| Compound | Symmetry | Case | Functional | Remark | Result | experimental value |
|---|---|---|---|---|---|---|
| Ga3AsP2O12 | C2 | +1.6% biaxial strain in the (001) plane, other dimensions held | DFT (r2SCAN) | - | mean nearest-neighbor separation 1.625 Å; distance from oxygen to the closest atom in its first coordination shell 1.529 Å; d_max from O to its first coordination shell 1.840 Å | - |
| Hf3Ti2N5 | R-3m | - | DFT-PBEsol | - | electronic density of states near the Fermi level (within about 0.2 eV) 0.332 states/eV per atom | - |
| KRuSn2O6 | P4/mmm | - | DFT-PBEsol | - | theoretical density 6.057 g/cm3; mean nearest-neighbor separation 2.164 Å; lattice parameter a 4.015 Å; cell length c 8.055 Å; mean distance d_avg of the 12 nearest atoms from the Ru site 2.691 Å | - |
| CdI₂ | - | two-dimensional crystal, strained -2% along both in-plane axes | DFT (LDA) | - | ionization potential (IP) 6.22 eV | - |
| ZnIrLi₂ | F4̄3m, #216 | - | DFT-PBEsol | - | lowest optical phonon frequency at Γ (imaginary shown as negative) 166.1 cm-1 | - |
| Si₅C₃ | P4̄3m, #215 | - | DFT-PBEsol | - | lowest optical phonon frequency at Γ (imaginary shown as negative) 240.3 cm-1 | - |
| Ge4SSeTe2 | C2/m | - | PBEsol0 | - | calculated lowest direct band-gap energy E_dir 0.832 eV | - |
| gamma-CuI | F-43m | - | DFT-PBEsol | - | lattice parameter a 5.943 Å; theoretical density 6.027 g/cm3; mean nearest-neighbor separation 2.573 Å | a = 6.043 Å (sphalerite, 298 K), density = 5.71 g/cm³ (marshite, X-ray density from cell) |
| MoW₃Ta₂ | Cmm2, #35 | - | LAK | doubtful: it includes the strain energy of another functional's geometry | E_form 0.02 eV/atom | - |
| 15R-ZnS | - | strained +3.38% in shear between [11̄00] and [0001] | BLYP | - | harmonic average of the effective mass of holes over crystal directions 0.415 mₑ; E_strained − E_unstrained 2.116 meV atom⁻¹; shear stress 0.923 GPa | unstrained ZnS (phase not stated): hole mass = 0.58 m_e |
| alpha-quartz SiO₂ | - | +2.4% (0001) biaxial strain | PET-OMat-S (machine-learned potential) | - | V/N 13.8 A^3/atom | unstrained SiO2 (P3121): volume = 12.62 Å³/atom (diffraction) |
| spinel SnZn₂O₄ | - | - | DFT-PBEsol | - | calculated band gap 0.46 eV | - |
| Eu2Zn2As3 | C2/m | - | PBE+U | - | V/N 23.9 A^3/atom | volume = 23.24 Å³/atom (173 K, diffraction) |
| NbTaK₂O₆ | P4/mmm, #123 | - | WC | doubtful | average electron effective mass 0.40 mₑ | - |
| Ni₃PtGeSi₃ | Pm, #6 | biaxially strained by +2% in the (010) plane, cell otherwise fixed | DFT-PBE | - | mean nearest-neighbor separation 2.369 Å; distance from platinum to the closest atom in its first coordination shell 2.403 Å; d_max from Pt to its first coordination shell 2.906 Å | - |
| Bi₂MnTe₄ | - | two-dimensional crystal | vdW-DF | - | net spin moment 0.71 μ_B/atom | - |
| Li₃GaAs₂Mo₂O₁₄ | P1̄, #2 | - | DFT-PBE | - | average electron effective mass 2.51 mₑ | - |
| Hg₄Ni | Im3̄m, #229 | pressure: 3 GPa | PET-OMat-S (machine-learned potential) | - | V/N 22.5 A^3/atom | - |
| Zn₄LaLiGe₄ | P4mm, #99 | - | MACE-MPA-0 (machine-learned potential) | - | V/N 19.7 A^3/atom | - |
| Ag2HOI | Pnma | - | DFT (r2SCAN) | - | calculated lowest direct band-gap energy E_dir 1.906 eV | - |
| LuSi₂ | P6/mmm, #191 | +0.5% (0001) biaxial strain | DFT-PBE | - | lattice parameter a 4.117 Å; cell length c 3.767 Å; theoretical density 6.941 g/cm3; mean nearest-neighbor separation 2.596 Å; distance from lutetium to the closest atom in its first coordination shell 3.033 Å; d_max from Lu to its first coordination shell 3.033 Å | unstrained LuSi2 (AlB2 type, P6/mmm): a = 3.745, c = 4.05 Å; unstrained LuSi2 (phase not stated): density = 7.81 g/cm³ (X-ray density) |
| ZnCd₃Se₄ | P3m1, #156 | - | PBE0@PBE | - | calculated band gap 2.27 eV | - |
| NaLaTi2Se6 | Amm2 | - | DFT (LDA) | doubtful | electronic density of states near the Fermi level (within about 0.2 eV) 0.163 states/eV per atom | - |
| ScInN2 | P4/nmm | - | DFT-PBE | - | Debye temperature derived from elastic moduli 602.0 K | - |
| Ga₃InO₆ | R3̄, #148 | ordered, space group R3̄, 50% unlike pairs | DFT (r2SCAN) | - | V/N 10.4 A^3/atom | - |
| CdZnSeTe | R3m | +2.4% biaxial strain in the (10-10) plane | DFT (LDA) | - | V/N 27.7 A^3/atom | - |
| Ni₂PtCoSi₄ | Pm, #6 | - | DFT-PBE | - | lattice parameter a 5.240 Å; cell length b 3.379 Å; cell length c 5.831 Å; theoretical density 7.780 g/cm3; mean nearest-neighbor separation 2.314 Å; conventional unit-cell parameter β 90.15 ° | - |
| VWO₄ | Pmn2₁, #31 | +1.5% (010) biaxial strain | DFT-PBE | - | V/N 11.0 A^3/atom | - |
| TiWS2Se2 | - | sheet | DFT-PBE | doubtful | work function φ 5.78 eV | - |
| TlSe-type GaInSe₂ | I4/mcm, #140 | -1.5% (100) biaxial strain | DFT-PBE | - | E_strained − E_unstrained 2.602 meV atom⁻¹; ⟨σ∥⟩ (tension positive) -0.956 GPa | - |
| ScSbSTe2 | R3m | on the lattice of InSbSTe2 | WC | - | calculated lowest direct band-gap energy E_dir 0.938 eV | - |
| NaMgBO3 | C2/c | - | DFT-PBEsol | - | E_form -2.48 eV/atom | - |